Compound & Symmetry & Case & Theory & Result & measured \\
\hline
Cd1 O2 Sn1 & P4mm & - & r²SCAN+D3(BJ) & crystal density 6.541 g/cc; mean nearest-neighbour distance 2.186 angstrom; a-axis length 3.887 angstrom; lattice constant c 4.421 angstrom; mean bond length between the Cd site and its 4 nearest neighbours 2.233 angstrom & - \\
Ta2MoCo9 & R3m & - & DFT (PBEsol) & D(E) averaged from about 0.4 eV below to about 0.4 eV above E$_F$ 0.988 states/eV per atom & - \\
Sr2PdO3 & Immm & - & DFT (PBE) & a-axis length 3.586 angstrom; lattice constant b 4.032 angstrom; lattice constant c 12.89 angstrom; crystal density 5.875 g/cc; mean nearest-neighbour distance 2.189 angstrom; min. Sr–1NN distance 2.484 angstrom & a = 3.531 Å (295 K, powder X-ray diffraction, on the paper's own axes), density = 6.06 g/cm³ (X-ray density, X-ray powder diffraction) \\
Cd1 Hg1 Se1 Te1 & P3m1 & - & DFT (PBE) & Voigt–Reuss–Hill shear modulus 12.88 GPa; Young's modulus (Voigt–Reuss–Hill average) 34.76 GPa; c$_{11}$ 55.85 GPa; c$_{12}$ 32.08 GPa; c$_{13}$ 25.74 GPa; c$_{33}$ 68.38 GPa & - \\
Al7 Ni1 & Cmmm & uniaxial strain ε = -1% along [100] & DFT (PBE) & D(E) averaged from about 0.2 eV below to about 0.2 eV above E$_F$ 0.386 states/eV per atom; elastic strain energy 0.731 meV per atom; applied uniaxial stress (σ > 0 for tension) -1.269 GPa & - \\
Ag2CuSn & Pmm2 & -1% biaxial strain in the (001) plane & DFT (PBE) & distance from copper to the furthest atom in its first coordination sphere 3.013 angstrom; ε$_⊥$ (normal to the (001) plane) 1.210 % & - \\
B2Al3P4As & R3m & - & r2SCAN meta-GGA & frequency of the lowest Γ-point optical mode (negative values denote imaginary frequencies) 67.77 cm-1 & - \\
Cr2 S4 Ti1 & C2/m & uniaxial strain ε = -1% along [001] & DFT (PBEsol) & distance from sulfur to the furthest atom in its first coordination sphere 2.454 angstrom; avg. transverse strain ε$_T$ 0.261 % & - \\